SrSi₂ (P-3m1)
functional: GGA-PBEsol
average volume per atom: 22.8 Å³/atom
expt.: SrSi2 (P4332): volume = 23.26 Å³/atom (diffraction)

TaPd (P4/nmm), Be on the Pd site (Be(Pd)), 1-in-16 replacement
functional: r2SCAN+SOC
DOS within ~0.4 eV of EF: 0.592 states/eV per atom

GaPO₂S₂ (P1), neutral Cu in an interstitial position (Cuᵢ), cell size N_atoms = 36
functional: SCAN+rVV10
calculated highest occupied to lowest unoccupied eigenvalue gap: 0.574 eV

cooperite (PtS), P on the S site (P(S)), +1.5% (001) epitaxial strain, dopant fraction 1/16
functional: vdW-DF-C09
calculated widest DOS gap near the Fermi level EF: 0.507 eV
calculated highest occupied to lowest unoccupied eigenvalue gap: 0.000 eV
expt.: undoped PtS (P42/mmc): optical gap = 0.8 eV (300 K, direct)

Mg₂SnGeO₆ (C2/m)
functional: HSE06
formation enthalpy: -2.06 eV/atom

(11-20)-oriented Hf₆CN₂ surface (P-31m), slab thickness = 11.1 Å
functional: vdW-DF3-opt2
remark: doubtful: it includes the strain energy of another functional's geometry
specific surface energy: 2.71 J m-2

MgPSe₃, Te on the Se site (Te(Se)) in a sheet, 1-in-24 replacement
functional: rev-vdW-DF2
electron affinity: 3.99 eV

(110)-oriented Ca₂AuBi surface (Fm-3m), slab thickness = 10.6 Å
functional: HSE12
E_vac − E_VBM: 3.38 eV